Computed values

r2SCAN gives Rb3TbF6 in R3 a volume of 21 Å³/atom.

r2SCAN gives BaTeI in C2/m a volume of 40 Å³/atom.

r2SCAN predicts that CaSiH in Cmcm has a volume of 17 Å³/atom.

HSE06 predicts that Sr2BiTaO6 in P2_1/c has a volume of 15 Å³/atom.

r2SCAN gives Li2CoH4 in I4/mmm a volume of 7 Å³/atom.

r2SCAN predicts that Ca5Ga3 in I4/mcm has a volume of 29 Å³/atom.

r2SCAN predicts that bismuth monotelluride (BiTe) in Fm-3m has a volume of 34 Å³/atom. Experiment gives it a volume of 33.85 Å³/atom (diffraction).

r2SCAN predicts that NaTl4 in C2/m has a volume of 29 Å³/atom.

r2SCAN predicts that LiCu2TaO4 in C2/c has a volume of 12 Å³/atom.

HSE06+D3 predicts that ZnSb2F8 in C2/m has a volume of 14 Å³/atom.

r2SCAN+rVV10 gives BiAlSCl4 in I-4 a volume of 27 Å³/atom. In the lab, it shows a volume of 27.54 Å³/atom (diffraction).

r2SCAN gives Rb2HfO3 in Cmcm a volume of 19 Å³/atom.

r2SCAN predicts that SrMg4Si in Cmcm has a volume of 24 Å³/atom.

r2SCAN gives thorium germanate (ThGeO4) in P-43m a volume of 16 Å³/atom. As measured, ThGeO4 (I41/amd) has a volume of 14.24 Å³/atom (diffraction).

r2SCAN predicts that Na2CuTaS4 in I-42m has a volume of 20 Å³/atom.

optB86b-vdW gives tantalum disulfide (TaS2) in R3m a volume of 19 Å³/atom. As measured, TaS2 (Fmm2) has a volume of 35.06 Å³/atom (diffraction).